First-principles data

Task: estimate the DFT-PBE result for Ca3Hf3Al2C2 (P-4m2).
Answer: a-axis length 4.657 Å, c-axis lattice parameter 9.477 Å, ρ_calc 5.927 g/cm3, average nearest-neighbor distance 2.494 Å, shortest C–neighbor distance in the first coordination shell 2.177 Å and first-shell C bond distance (max.) 2.561 Å

Q: What does DFT-PBEsol give for monoclinic Mg2GeO2Se2 (Cm) (-4.5% uniaxial strain along [010])?
A: The a-axis length is 10.90 Å, the cell length b is 8.795 Å, the c-axis lattice parameter is 5.620 Å, the ρ_calc is 3.838 g/cm3, the average nearest-neighbor distance is 1.998 Å and the shortest Mg–neighbor distance in the first coordination shell is 1.885 Å.

Q: What does DFT-PBEsol give for monoclinic Mg5AgAuZn5 (Pm) (-0.5% biaxial strain in the (010) plane)?
A: The a-axis length is 5.132 Å, the cell length b is 3.019 Å, the c-axis lattice parameter is 13.62 Å, the ρ_calc is 5.926 g/cm3, the average nearest-neighbor distance is 2.758 Å and the shortest Zn–neighbor distance in the first coordination shell is 2.670 Å.

Q: What does DFT-PBE give for tetragonal SrPbTi2O6 (I-42m) (+1% uniaxial strain along [001])?
A: The a-axis length is 5.564 Å, the c-axis lattice parameter is 7.999 Å, the ρ_calc is 6.526 g/cm3, the average nearest-neighbor distance is 2.123 Å, the shortest Sr–neighbor distance in the first coordination shell is 2.687 Å and the first-shell Sr bond distance (max.) is 2.928 Å.

Q: What does PBE+D3(BJ) give for rhombohedral AlB5N6 (R32)?
A: The a-axis length is 4.527 Å, the c-axis lattice parameter is 19.29 Å, the ρ_calc is 2.402 g/cm3 and the average nearest-neighbor distance is 1.487 Å.

Q: What does DFT-PBEsol give for orthorhombic CoPt3Cu3 (Imm2) (+0.75% biaxial strain in the (001) plane)?
A: The a-axis length is 2.684 Å, the cell length b is 3.711 Å, the c-axis lattice parameter is 18.46 Å, the ρ_calc is 15.08 g/cm3, the average nearest-neighbor distance is 2.494 Å and the shortest Co–neighbor distance in the first coordination shell is 2.464 Å.

Task: estimate the DFT-r2SCAN result for Al3PAsSb (P3m1).
Answer: a-axis length 4.080 Å, c-axis lattice parameter 10.04 Å, ρ_calc 3.542 g/cm3, average nearest-neighbor distance 2.450 Å, shortest Al–neighbor distance in the first coordination shell 2.375 Å and first-shell Al bond distance (max.) 2.659 Å

Task: estimate the DFT-PBEsol result for hawleyite (CdS) (-0.75% biaxial strain in the (111) plane).
Answer: a-axis length 5.817 Å, ρ_calc 4.875 g/cm3, average nearest-neighbor distance 2.518 Å, shortest S–neighbor distance in the first coordination shell 2.518 Å, first-shell S bond distance (max.) 2.521 Å and strain along the (111) plane normal 0.690 %
Experimentally, unstrained CdS (F-43m) has a = 5.832 Å (X-ray diffraction). Experimentally, unstrained CdS (cubic, F-43m) has a density of 4.82 g/cm³.

Task: estimate the DFT-PBE result for tetragonal SrCaCo2O4 (I4/mmm) (+1.5% biaxial strain in the (110) plane).
Answer: a-axis length 5.436 Å, c-axis lattice parameter 6.943 Å, ρ_calc 5.012 g/cm3, average nearest-neighbor distance 2.078 Å, shortest Ca–neighbor distance in the first coordination shell 2.571 Å and first-shell Ca bond distance (max.) 2.608 Å

Task: estimate the DFT-r2SCAN result for tetragonal LaIrSi3 (I4mm) (-3% biaxial strain in the (001) plane).
Answer: a-axis length 4.159 Å, c-axis lattice parameter 10.09 Å, ρ_calc 7.910 g/cm3, average nearest-neighbor distance 2.511 Å, shortest Ir–neighbor distance in the first coordination shell 2.366 Å and first-shell Ir bond distance (max.) 2.399 Å
In the lab, unstrained LaIrSi3 (BaNiSn3-type tetragonal, I4mm) shows a = 4.278, c = 9.831 Å (300 K, powder neutron diffraction).

Q: What does DFT-PBE give for Al3NPAs (P3m1) (-1.5% uniaxial strain along [0001])?
A: The a-axis length is 3.702 Å, the c-axis lattice parameter is 9.033 Å, the ρ_calc is 3.111 g/cm3, the average nearest-neighbor distance is 2.159 Å, the shortest Al–neighbor distance in the first coordination shell is 1.890 Å and the first-shell Al bond distance (max.) is 2.433 Å.

Q: What does DFT-PBEsol give for monoclinic IrCoSi2 (P21) (+0.5% biaxial strain in the (001) plane)?
A: The a-axis length is 4.585 Å, the cell length b is 4.617 Å, the c-axis lattice parameter is 4.551 Å, the ρ_calc is 10.59 g/cm3, the average nearest-neighbor distance is 2.356 Å and the shortest Co–neighbor distance in the first coordination shell is 2.322 Å.